{"formula": "YInSn₂Br₈", "sg": "P2/m, #10", "xc": "r2SCAN+rVV10", "volume [Å3/atom]": 35.0}
{"formula": "CuAg₆", "sg": "C2/m, #12", "xc": "DFT (r2SCAN)", "volume [Å3/atom]": 16.5}
{"formula": "CeSc₃S₆", "sg": "P2₁/m, #11", "xc": "DFT (r2SCAN)", "volume [Å3/atom]": 21.0}
{"formula": "RbLiPaTe₄", "sg": "P2₁/m, #11", "xc": "r2SCAN+rVV10", "volume [Å3/atom]": 32.5}
{"formula": "Ti4V2C3As3", "sg": "C2/c", "xc": "DFT (r2SCAN)", "volume [Å3/atom]": 12.7}
{"formula": "K₄U₃S₁₀", "sg": "I4mm, #107", "xc": "r2SCAN+rVV10", "volume [Å3/atom]": 28.4}
{"formula": "FeCo₆Ni", "sg": "Amm2, #38", "xc": "DFT (r2SCAN)", "volume [Å3/atom]": 10.8}
{"formula": "CeCu₂Zn₃", "sg": "P6/mmm, #191", "xc": "DFT (r2SCAN)", "volume [Å3/atom]": 16.4, "observed": "volume 16.45 Å³/atom (diffraction)"}
{"formula": "CsCo₂MnBr₈", "sg": "R-3, #148", "xc": "r2SCAN+U+rVV10", "volume [Å3/atom]": 29.6}
{"formula": "Ca₃Ag₄Al₂", "sg": "C2/m, #12", "xc": "DFT (r2SCAN)", "volume [Å3/atom]": 23.0}
{"formula": "LaHfZrN₃", "sg": "P2₁/m, #11", "xc": "DFT (r2SCAN)", "volume [Å3/atom]": 13.9}
{"formula": "SrIrO4", "sg": "Cmc21", "xc": "DFT (r2SCAN)", "volume [Å3/atom]": 13.2}
{"formula": "NaInGe2O6", "sg": "C2/c", "xc": "DFT (r2SCAN)", "volume [Å3/atom]": 12.4, "observed": "volume 12.54 Å³/atom (293 K, diffraction)"}
{"formula": "Cs₃TcH₈", "sg": "I-42m, #121", "xc": "DFT (r2SCAN)", "volume [Å3/atom]": 17.0}
{"formula": "Ca₂Ni₆GeC", "sg": "R-3m, #166", "xc": "DFT (r2SCAN)", "volume [Å3/atom]": 13.9}
{"formula": "NaP₂Po", "sg": "P2₁/m, #11", "xc": "r2SCAN+rVV10", "volume [Å3/atom]": 26.1}